Computed values

[r2SCAN+rVV10] (110)-oriented Lu2Zr2O7 surface (C2/m), 10.9 Å film: electron affinity (EA) = 2.91 eV
[vdW-DF-C09] (001)-oriented BiGaO3 surface (P2_1/c), 15.1 Å film: electron affinity (EA) = 2.71 eV
[PBEsol] GaAlAsSb (Pmm2), (100) surface, 14.6 Å film: electron affinity (EA) = 4.30 eV
[r2SCAN+D3(BJ)] InSiTe3 (C2/m), ultrathin sheet, 2 layers: electron affinity (EA) = 4.49 eV
[MS0] (110)-oriented Sr2CdPAs surface (Cmc2_1), 12.6 Å film: electron affinity (EA) = 1.90 eV
[HSE06] (010)-oriented In2Al3P3As2 surface (Cm), 6.1 Å film: electron affinity (EA) = 4.70 eV
[SCAN+rVV10] (11-20)-oriented ordered AlP0.25As0.75 surface (P3m1), 6.0 Å film: electron affinity (EA) = 4.44 eV
[WC] cadmium(II) telluride (CdTe) (Pbca), (010) slab, 4.6 Å film: electron affinity (EA) = 3.28 eV [expt.: CdTe (F-43m): electron affinity = 4.28 eV]
[HSE06] InTaO4 (Cmmm), (100) surface, 10.1 Å film: electron affinity (EA) = 6.08 eV
[HSE06] (010)-oriented Al3As2Sb surface (Pmn2_1), 12.4 Å film: electron affinity (EA) = 4.15 eV
[PBEsol] (010)-oriented RbAgHgSe2 surface (C2/m), 4.4 Å film: electron affinity (EA) = 2.92 eV
[r2SCAN] (100)-oriented MgZn2S2Se surface (Imm2), 9.7 Å film: electron affinity (EA) = 3.28 eV